Calculated properties

vdW-DF-cx gives a Cd-for-In substitution in orthorhombic ordered In0.5Ga0.5Sb (C222) (substitution level 1/8) (remark: doubtful: it includes the strain energy of another functional's geometry) a substitutional energy of 0.12 eV.
rVV10 gives monoclinic Pb5SnSe8 (C2/m) (remark: doubtful: the cell and its end members may not have kept one structure) an energy relative to the composition-weighted average of Sn3Se4 and Pb3Se4 in their R-3m forms of 11.03 meV/atom.
HSE06 hybrid DFT gives a neutral Cu antisite on the Ti site in rhombohedral Al4CuCoTi2 (R-3m) (32-atom supercell, elemental reference states) (remark: doubtful: it includes the strain energy of another functional's geometry) a formation energy E_f of -1.73 eV.
r2SCAN+D3(BJ)-ATM predicts that In substituting for Cu in chalcopyrite CuBSe2 (I-42d) (1 in 10) has a substitutional energy of 2.73 eV.
r2SCAN+SOC gives the (001) surface of epsilon1-Cu3Ge (Pmmn) (4.5 Å film) (remark: doubtful) a D(E) averaged from about 0.2 eV below to about 0.2 eV above E_F of 0.316 states/eV per atom.
HSE06 hybrid DFT predicts that a film, in (001) orientation, of LaCa4Se5 (≈15-Å-thick layer, film plane {100} in the underlying cubic frame) has a computed band gap E_g of 0.00 eV.
r2SCAN+rVV10 gives Mo substituting for Cr in CrAu5 (Cmmm) (1 in 4) a D(E) averaged from about 0.4 eV below to about 0.4 eV above E_F of 0.362 states/eV per atom, a spin polarisation in the vicinity of the Fermi level of -2.91 %, a total magnetization of the cell of 0.715 μ_B and a largest local magnetic moment (spin contribution) of 3.969 μ_B.
DFT (PBEsol) gives a neutral Mg antisite on the Au site (site 1 of 4) in tetragonal Au9MnMg2 (P4/mmm) (24-atom supercell) (remark: doubtful) a D(E) averaged from about 0.4 eV below to about 0.4 eV above E_F of 0.361 states/eV per atom.
HSE06 hybrid DFT predicts that the (100) surface of orthorhombic In2Ba3Ge2 (Immm) (11.2 Å slab) has a computed band gap E_g of 0.00 eV.
BEEF-vdW predicts that a H-for-F substitution in a sheet of UO2F2 (substitution level 1/14) (remark: doubtful: it includes the strain energy of another functional's geometry) has a substitutional energy of 4.53 eV.
PET-OMAD-S (machine-learned potential) gives cubic Ga3AlCu4Ag4Ti4 (P-43m) a bulk modulus of 125 GPa.
DFT (PBEsol) gives a neutral Cr antisite on the Cu site in tetragonal Al2CuIr2CrZr2 (P-4m2) (32-atom supercell, elemental reference states) a formation energy E_f of 0.88 eV.
PET-MAD-S 1.6 (machine-learned potential) gives the (101) surface of tetragonal Au4Pt (I4/m) (10.3 Å slab) a specific surface energy of 1.30 J m-2.
DFT (PBEsol) predicts that a neutral Mn antisite on the Ir site in tetragonal Pt2IrMn (P4/mmm) (32-atom supercell) (remark: doubtful: the run may have ended in a false, metastable or unconverged electronic or spin state) has a total magnetization of the cell of 3.558 μ_B.
r2SCAN+rVV10 predicts that a vanadium-for-Cr substitution in orthorhombic CrCoMgS4 (Imma) (substitution level 1/4) has a total magnetization of the cell of 11 μ_B and a largest local magnetic moment (spin contribution) of 2.839 μ_B.
mBJ gives trigonal GaBP2 (P3m1) a computed largest spacing between adjacent energy levels near the Fermi level of 0.984 eV and a computed energy gap between occupied and unoccupied states of 0.984 eV.
HSE06 hybrid DFT predicts that the (10-10) surface of Ta2Co3Si (P63/mmc) (12.5 Å film) has a D(E) averaged from about 0.2 eV below to about 0.2 eV above E_F of 0.640 states/eV per atom.
HSE06 hybrid DFT gives tetragonal CuMgP (P4/nmm) a unit cell dimension a of 3.837 Å, a lattice constant c of 6.170 Å, a mass per unit volume of 4.344 g cm⁻³, an average distance from each atom to its closest neighbor of 2.496 Å and a min. internuclear distance of 2.459 Å.
DFT-LDA gives Mn2GeBr6 (C2/m) a computed largest spacing between adjacent energy levels near the Fermi level of 1.816 eV and a computed energy gap between occupied and unoccupied states of 1.816 eV.
BEEF-vdW predicts that LaPd4Sn2 (P42/mnm) has a D(E) averaged from about 0.4 eV below to about 0.4 eV above E_F of 0.599 states/eV per atom.
DFT (PBEsol) predicts that cubic ZnRuMnV (F-43m) (remark: doubtful) has a Debye characteristic temperature from elastic data of 420.3 K.
r2SCAN meta-GGA predicts that Ga substituting for Si (site 6 of 9) in Sn2Si9C (P3m1) (1 in 27) has a unit cell dimension a of 3.841 Å, a lattice constant c of 19.30 Å, a mean dopant-site bond length (CN = 4) of 2.380 Å and a change in average atomic volume of 0.293 %.
HSE06 hybrid DFT gives a (110) film of MgMnRhPt (about 9 Å thick, with Cd for the outermost Mg) a magnetic moment of 1.24 μ_B/atom.
rVV10 predicts that S substituting for Se (site 2 of 2) in MoSeTe (Imm2) (1 in 8) has a substitutional energy of -0.54 eV.
r2SCAN meta-GGA gives rhombohedral Cu4Ni3Co (R3m) a volume per atom of 11.0 A^3/atom.
r2SCAN+D3(BJ) predicts that S substituting for Te (site 7 of 7) in Bi3Sb3Se2Te7 (P3m1) (1 in 21) has a substitutional energy of -0.21 eV.
PBEsol+SOC predicts that a neutral Ta antisite on the vanadium site in cubic Fe4VTa (F-43m) (24-atom supercell) (remark: doubtful: the result may owe much to the strain of another method's geometry) has a total magnetization of the cell of 19.56 μ_B and a largest local magnetic moment (spin contribution) of 1.600 μ_B.
r2SCAN meta-GGA predicts that a Ge-for-In substitution (site 4 of 8) in trigonal ordered InP0.75As0.25 (P3m1) (substitution level 1/24) (remark: doubtful) has a total magnetization of the cell of 0.375 μ_B and a largest local magnetic moment (spin contribution) of 0.050 μ_B.
MACE-MPA-0 (machine-learned potential) gives Nb6ZrV2Cr3 (Cmmm) a Hill-averaged shear modulus G_H of 23.77 GPa, an aggregate Young's modulus Y (VRH) of 68.05 GPa, a highest Γ-point phonon frequency of the simulation cell of 234.1 cm-1, an energy relative to the composition-weighted average of Nb2VCr and Nb2ZrCr in their P4/mmm forms of 47.04 meV/atom, a VRH Poisson's ratio of 0.431 and a speed of sound (longitudinal, polycrystalline) of 5.032 km/s.
MS-B86bl predicts that the (11-20) surface of PtPdSi4 (R-3m) (4.1 Å film) has a work function of 4.41 eV.
r2SCAN meta-GGA predicts that Mo2RuNiSi2 (R3m) has a unit cell dimension a of 4.031 Å and a lattice constant c of 19.56 Å.
DFT (PBEsol) gives the (11-20) surface of hexagonal Gd2O2S (P-3m1) (3.8 Å film) a computed band gap E_g of 2.26 eV. Experiment gives bulk Gd2O2S (P-3m1) an optical gap of 4.6 eV (roughly, at an unstated temperature).